Calculated properties

| Formula | Symmetry | Case | Method | Remark | Result | experimental value |
|---|---|---|---|---|---|---|
| Sr₂OsH₆ | Fm3̄m | - | LDA | - | highest phonon frequency at q = 0 for the cell used in the calculation 1902 cm-1 | - |
| SrO | P63/mmc | - | r²SCAN | - | highest phonon frequency at q = 0 for the cell used in the calculation 479.6 cm-1 | - |
| SrTaO2 | C2/m | - | PET-OMat-S (machine-learned potential) | - | highest phonon frequency at q = 0 for the cell used in the calculation 406.5 cm-1 | - |
| A-La₂O₃ | - | - | HSE12s | - | highest phonon frequency at q = 0 for the cell used in the calculation 560.3 cm-1 | - |
| CaScPO | Pmma | - | r²SCAN | - | highest phonon frequency at q = 0 for the cell used in the calculation 538.0 cm-1 | - |
| FeVO4 | F222 | on the lattice of FeNbO4 | r²SCAN | - | highest phonon frequency at q = 0 for the cell used in the calculation 700.5 cm-1; highest spin magnetic moment among all atomic sites 3.963 μ_B | unstrained FeVO4 (P-1): ordered moment = 4.51 μB (for Fe, the largest of three sites, along the ellipse's major axis, at 2 K, by neutron diffraction) |
| ZnCd₃S₄ | P4̄3m | - | GGA-PBEsol | - | highest phonon frequency at q = 0 for the cell used in the calculation 297.5 cm-1; E_mix (ref. ZnS and CdS, both F4̄3m) 9.805 meV/atom | - |
| Cd₂HgZnS₄ | Pmm2 | - | r²SCAN | - | highest phonon frequency at q = 0 for the cell used in the calculation 307.6 cm-1 | - |
| CsKTe | F-43m | - | r²SCAN+D3(BJ)-ATM | - | highest phonon frequency at q = 0 for the cell used in the calculation 99.62 cm-1 | - |
| HgCd2Se3 | Cc | - | PET-OMat-S (machine-learned potential) | - | highest phonon frequency at q = 0 for the cell used in the calculation 175.3 cm-1 | - |
| FeIr3 | Fmmm | - | MACE-MPA-0 (machine-learned potential) | - | highest phonon frequency at q = 0 for the cell used in the calculation 203.1 cm-1 | - |
| Fr2PI4Br | I4mm | - | HSE | - | highest phonon frequency at q = 0 for the cell used in the calculation 377.5 cm-1; E_mix (ref. Fr₂PBr₅ and Fr₂PI₅, both I4mm) -0.261 meV/atom | - |
| N4I3BrCl4 | P-1 | - | r²SCAN+D3(BJ) | doubtful: the cell may not be fully relaxed | highest phonon frequency at q = 0 for the cell used in the calculation 2403 cm-1 | - |
| WSe3 | Pm-3m | - | GGA-PBEsol | - | highest phonon frequency at q = 0 for the cell used in the calculation 313.5 cm-1 | - |
| Co₈Si₃Ge | Pm3̄m | - | PET-OMat-S (machine-learned potential) | - | highest phonon frequency at q = 0 for the cell used in the calculation 411.6 cm-1; E_mix (ref. Co₂Si and Co₂Ge, both Fm3̄m) 2.303 meV/atom | - |
| B₂AsP | P4̄m2 | - | r²SCAN | - | highest phonon frequency at q = 0 for the cell used in the calculation 780.0 cm-1; E_mix (ref. BP and BAs, both F4̄3m) 15.96 meV/atom | - |
| Ba2SrV2O8 | R-3m | - | HSE | - | highest phonon frequency at q = 0 for the cell used in the calculation 927.5 cm-1 | - |
| Cs2Mg2CuAgSe4 | C2/m | - | r²SCAN | - | highest phonon frequency at q = 0 for the cell used in the calculation 341.2 cm-1 | - |
| MgSnO₃ | P2₁/m | - | GGA-PBEsol | - | highest phonon frequency at q = 0 for the cell used in the calculation 697.5 cm-1 | - |
| CsBaBr3 | R-3c | - | GGA-PBEsol | - | highest phonon frequency at q = 0 for the cell used in the calculation 142.6 cm-1 | - |
| Ag₂Zn₂In₂Se₃S₃ | P1 | - | r²SCAN | - | highest phonon frequency at q = 0 for the cell used in the calculation 336.4 cm-1; E_mix (ref. AgZnInS₃ and AgZnInSe₃, both Cm) 3.759 meV/atom | - |
| AgZnAlSe3 | P1 | - | PET-MAD-S 1.6 (machine-learned potential) | - | highest phonon frequency at q = 0 for the cell used in the calculation 378.8 cm-1 | - |
| HfZrO₄ | Pc | - | r²SCAN | - | highest phonon frequency at q = 0 for the cell used in the calculation 759.1 cm-1; E_mix (ref. HfO₂ and ZrO₂, both P21/c) 0.624 meV/atom | - |
| Li₃SO₄F | P4̄3m | - | SevenNet-l3i5 (machine-learned potential) | - | highest phonon frequency at q = 0 for the cell used in the calculation 1065 cm-1 | - |